crystal & symmetry & case & theory & remark & result & measured \\
\hline
BaPbZr2O6 & Amm2 & - & DFT-PBE & doubtful: it includes the strain energy of another functional's geometry & ΔH$_f$ -2.83 eV atom⁻¹ & - \\
tetragonal NaBrF & I4/mmm & - & HSE03 & - & calculated E$_g$ (direct) 2.125 eV & - \\
hexagonal BiAs & P6$_3$mc & - & PET-MAD-S 1.6 (machine-learned potential) & - & ΔH$_f$ 0.19 eV atom⁻¹ & - \\
monoclinic SMoO$_6$ & P2$_1$/m & - & DFT-PBEsol & doubtful: the gap is so narrow that the bands may be crossed or inverted & calculated E$_g$ (direct) 0.096 eV & - \\
tetragonal HfSiO$_4$ & P$\bar{4}$m2 & - & DFT-r2SCAN & - & volume 10.1 Å³ per atom & HfSiO4 (I41/amd): volume = 10.73 Å³/atom (diffraction) \\
monoclinic ZrGeSi$_4$N$_8$ & Pm & (001)-plane biaxial strain: -3.6% & GFN1-xTB (tight binding) & - & strain energy E$_s$ 27.30 meV/atom; average in-plane stress (σ$_{xx}$ + σ$_{yy}$)/2 (tensile > 0) -10.62 GPa & - \\
GaInSb2 & P3m1 & - & PET-OMAD-S (machine-learned potential) & - & bulk elastic modulus 44 GPa & - \\
trigonal Cu$_6$S$_5$Se & P3m1 & - & DFT-PBEsol & - & volume 17.3 Å³ per atom & - \\
monoclinic RuCoNi$_2$ & Cc & -1.2% uniaxial deformation along [100] & SevenNet-l3i5 (machine-learned potential) & - & strain energy E$_s$ 1.333 meV/atom; uniaxial stress σ (positive in tension) -3.143 GPa & - \\
monoclinic Ta$_2$Br & C2/m & - & r2SCAN+SOC & - & near-Fermi-level density of states (DOS, window half-width ≈ 0.2 eV) 0.763 states/eV per atom; average electron speed at the Fermi level 3.604 10⁵ m/s & - \\
tetragonal CuZn$_2$ScSe$_4$ & I$\bar{4}$2m & - & DFT (LDA) & - & hole effective mass (harmonic mean over directions) 0.810 m0; Voigt–Reuss–Hill shear modulus 18.85 GPa; Young's modulus (Voigt–Reuss–Hill average) 51.96 GPa; elastic constant C$_{11}$ 85.43 GPa; elastic constant C$_{12}$ 59.98 GPa & - \\
orthorhombic ScBN$_2$ & Pmmn & - & optB88-vdW & - & near-Fermi-level density of states (DOS, window half-width ≈ 0.2 eV) 0.165 states/eV per atom & - \\
Sr2TiRuO6 & P4/mmm & - & DFT-r2SCAN & - & near-Fermi-level density of states (DOS, window half-width ≈ 0.2 eV) 0.137 states/eV per atom; spin polarization near E$_F$ -88.35 %; maximum spin magnetic moment on a single atom 1.424 μB & - \\
ZrNCl & - & 2D sheet & CHGNet 0.3.0 (machine-learned potential) & - & lowest zone-center optical phonon frequency (negative if imaginary) -31.88 cm^-1 & - \\
cubic LaAlO3 & Pm-3m & +0.8% biaxial strain in the (001) plane & GW (G0W0 from PBE) & - & calculated energy band gap 4.67 eV & unstrained LaAlO3 (perovskite, R-3c): band gap = 5.6 eV \\
monoclinic ZrHf$_3$O$_8$ & P2/m & - & DFT-PBE & - & ΔH$_f$ -3.51 eV atom⁻¹ & - \\
layered perovskite Sr$_2$RuO$_4$ & I4/mmm & - & DFT-PBE & - & near-Fermi-level density of states (DOS, window half-width ≈ 0.2 eV) 0.486 states/eV per atom; spin polarization near E$_F$ 10.84 %; maximum spin magnetic moment on a single atom 0.256 μB & - \\
cubic Mo$_2$Co & Fm$\bar{3}$m & - & DFT-PBE & not the ground state; doubtful & magnetic moment 0.10 Bohr magnetons per atom & - \\
PbWS4 & I41/a & - & DFT-PBEsol & - & Voigt–Reuss–Hill shear modulus 11.57 GPa; Young's modulus (Voigt–Reuss–Hill average) 31.72 GPa; elastic constant C$_{11}$ 65.86 GPa; elastic constant C$_{12}$ 36.89 GPa; elastic constant C$_{13}$ 32.07 GPa & - \\
nevskite (BiSe) & - & (0001)-plane biaxial strain: +1% & r2SCAN+D3(BJ) & - & volume 30.2 Å³ per atom & unstrained BiSe (Fm-3m): volume = 26.87 Å³/atom (diffraction) \\
alpha-Al$_2$O$_3$ & - & -3.6% (0001) biaxial strain, out-of-plane dimension fixed & optB88-vdW & - & calculated energy band gap 6.83 eV & unstrained Al2O3 (R-3c): band gap = 9.0 eV \\
M'-LuTaO4 & P2/c & +1% biaxial strain in the (001) plane & DFT-PBE & - & hole effective mass (harmonic mean over directions) 2.199 m0 & - \\
tetragonal NbN & I4$_1$md & - & DFT-PBEsol & - & volume 10.7 Å³ per atom & NbN (Fm-3m): volume = 10.50 Å³/atom (diffraction) \\
tetragonal WGeSi & I4mm & - & DFT-r2SCAN & - & volume 14.2 Å³ per atom & - \\